DFT results

Task: estimate the r2SCAN+rVV10 result for BaAg2GeTe3S [P1].
Answer: number of electrons in occupied 4p states per Ge atom 2.4, number of electrons in occupied 5s states per Te atom 1.8, mean energy of the filled tellurium 5s states measured from the valence band edge -11.32 eV, number of electrons in occupied 5p states per Te atom 4.7, mean energy of the filled tellurium 5p states measured from the valence band edge -2.77 eV and number of electrons in occupied 3p states per S atom 4.9

Q: What does r2SCAN+U give for Al₂CuF₂O₇Si₂ [No. 62]?
A: The principal component of the electric field gradient at the copper site is -15.1 ×10²¹ V/m², the copper electric field gradient (EFG) asymmetry parameter is 0.08, the Cu quadrupolar coupling magnitude is 80.1 MHz, the frequency of the uppermost Cu NQR line is 40.1 MHz, the principal component of the electric field gradient at the aluminum site is 0.67 ×10²¹ V/m² and the aluminum electric field gradient (EFG) asymmetry parameter is 0.56.

Q: What does r2SCAN with spin–orbit coupling give for Ba₄Ga₄Se₁₂Sn [No. 114]?
A: The valence-band spin splitting is 0.00 meV and the CB spin splitting is 0.00 meV.

Q: What does r2SCAN+rVV10 give for PPtTe [No. 60]?
A: The ΔHf is -0.42 eV atom⁻¹.

Q: What does r²SCAN give for FeMn₃Si₄Y₂ [No. 115]?
A: The volume is 16.4 Å^3/atom.

Q: What does r²SCAN give for MnPd₉Sn₂ [No. 123]?
A: The volume is 15.7 Å^3/atom.

Q: What does r²SCAN give for NiAs-type SeTi [No. 194]?
A: The elastic shear modulus is 69.6 GPa, the elastic modulus is 162 GPa, the negative ratio of transverse to axial strain is 0.16, the ρ is 5.83 g/cc, the bulk modulus is 74.8 GPa and the universal anisotropy index A^U is 0.88.

Q: What does r2SCAN+rVV10 give for Bi₃Co [No. 14]?
A: The Fermi-level density of states is 0.45 per eV per atom.

Task: estimate the r²SCAN result for CrO₆PuZn [No. 163].
Answer: energy above the convex hull 224 meV atom⁻¹, cohesive energy 4.96 eV atom⁻¹, ρ 7.44 g/cc and energy of formation including the spin-orbit interaction -2.217 eV atom⁻¹

Q: What does r²SCAN give for Cs2BaNp2O7 [I4/mmm]?
A: The ΔHf is -2.98 eV atom⁻¹.

Task: estimate the r2SCAN+rVV10 result for Ag₂Br₇Cs₃ [No. 139].
Answer: distance between the nearest silver and bromine atoms 2.67 Å and distance between the nearest cesium and bromine atoms 3.58 Å

Task: estimate the r²SCAN result for CaGaNi [No. 62].
Answer: Ni quadrupolar coupling magnitude 7.36 MHz, frequency of the uppermost Ni NQR line 3.68 MHz, principal component of the electric field gradient at the gallium site 4.43 ×10²¹ V/m², gallium electric field gradient (EFG) asymmetry parameter 0.51, Ga quadrupolar coupling magnitude 18.3 MHz and frequency of the uppermost Ga NQR line 9.54 MHz

Q: What does r²SCAN give for Ag₃La₄Pt [No. 123]?
A: The intraband plasma frequency is 4.40 eV, the rms electron group velocity at EF is 4.76 ×10⁵ m/s, the ρ0λ product is 13.0 ×10⁻¹⁶ Ω m², the lowest plasma frequency ωp is 4.02 eV, the largest intraband plasma frequency is 4.57 eV and the ρ0λ along the best axis is 11.9 ×10⁻¹⁶ Ω m².

Q: What does r2SCAN+rVV10 give for Ba₂ClF₂I [No. 99]?
A: The mh (∥ ab) is 1.3 m_e.

Q: What does r²SCAN give for MgRhRuTi [No. 216] (remark: metallic, and in good metals electrons carry most of the heat)?
A: The κel at room temperature from the Wiedemann–Franz relation is 65 W/mK, the bulk modulus divided by modulus of rigidity is 2.24, the longitudinal sound velocity is 6.02 km s⁻¹, the transverse acoustic velocity is 3.18 km s⁻¹, the average acoustic velocity is 3.56 km s⁻¹, the Debye characteristic temperature is 435 K and the κ_min is 1.2 W/mK.

In experiments on Ag2O4S (Fddd), the optical gap is 3.86 eV (at room temperature, by diffuse reflectance, on a polycrystalline sample).
Q: What does HSE06 give for Ag₂O₄S [No. 227]?
A: The calculated energy band gap is 2.83 eV.

Q: What does r²SCAN give for Cu5Au4Zn [C2/m]?
A: The single-crystal elastic constant C44 is 51.6 GPa, the single-crystal elastic constant C55 is 25.8 GPa, the single-crystal elastic constant C66 is 44.4 GPa, the single-crystal elastic constant C15 is 12.0 GPa, the single-crystal elastic constant C25 is 5.4 GPa and the single-crystal elastic constant C35 is -18.6 GPa.

Q: What does r2SCAN+rVV10 give for Pa₂Se₅ [No. 15]?
A: The ΔHf is -1.50 eV atom⁻¹.

Q: What does r²SCAN give for Mg3MnN3 [P63/mmc]?
A: The number of electrons in occupied 3d states per Mn atom is 5.4, the mean energy of the filled manganese 3d states measured from the valence band edge is -2.79 eV, the number of electrons in occupied 2p states per N atom is 4.7 and the mean energy of the filled nitrogen 2p states measured from the valence band edge is -3.47 eV.

Task: estimate the r²SCAN result for Br₃C₆Ce₅ [No. 12].
Answer: magnetic moment per atom 0.00 Bohr magnetons per atom

Q: What does r²SCAN give for Au₆CuSn [No. 123]?
A: The N(EF) including spin-orbit coupling is 0.36 per eV per atom.

Task: estimate the r²SCAN result for Ag₂S₆SbV₃ [No. 38].
Answer: resistivity–mean free path product along the worst axis 51.0 ×10⁻¹⁶ Ω m²

Q: What does r²SCAN give for In₄MgSn [No. 15]?
A: The Fermi-level density of states is 0.42 per eV per atom.

Experimentally, AgF (phase not stated) has a band gap of 2.8 eV (single crystal, indirect).
Task: estimate the r²SCAN result for AgF [No. 193].
Answer: calculated energy band gap 0.62 eV

Task: estimate the r²SCAN result for AgAuBa₃ [No. 62].
Answer: principal component of the electric field gradient at the silver site -4.12 ×10²¹ V/m² and silver electric field gradient (EFG) asymmetry parameter 0.10

Task: estimate the r2SCAN+rVV10 result for BiBr₃Ca₃ [No. 221].
Answer: energy above the convex hull 19 meV atom⁻¹, cohesive energy 3.81 eV atom⁻¹, ρ 4.14 g/cc and energy of formation including the spin-orbit interaction -1.849 eV atom⁻¹

Q: What does r2SCAN+U shifted to the HSE06 gap give for Ca₂Fe(PO₄)₂·2H₂O [No. 2]?
A: The 589 nm refractive index for polarization 39° off the c-axis is 1.68, the RI at 589 nm (vibration direction 49° from b) is 1.69 and the RI at 589 nm (vibration direction 47° from b) is 1.70.

Q: What does r²SCAN give for Dy5Pd2In4 [Pbam]?
A: The single-crystal elastic constant C11 is 115 GPa, the single-crystal elastic constant C12 is 47.5 GPa, the single-crystal elastic constant C13 is 57.1 GPa, the single-crystal elastic constant C22 is 135 GPa, the single-crystal elastic constant C23 is 55.5 GPa and the single-crystal elastic constant C33 is 98.1 GPa.

Task: estimate the r²SCAN result for CuF₅Pb [No. 15].
Answer: distance between the nearest copper and fluorine atoms 1.87 Å and distance between the nearest lead and fluorine atoms 2.32 Å

Task: estimate the r²SCAN result for Au₃Ga₈Sr₃ [No. 12].
Answer: real permittivity ε′ at 633 nm -12 and imaginary part of the relative permittivity at 633 nm 22

Q: What does r²SCAN give for C₂PSbTa₄ [No. 187]?
A: The mean interband ε″ (800–2500 nm) is 36.

Q: What does r²SCAN give for Hf₄TaZn₃ [No. 123]?
A: The B0 is 129 GPa.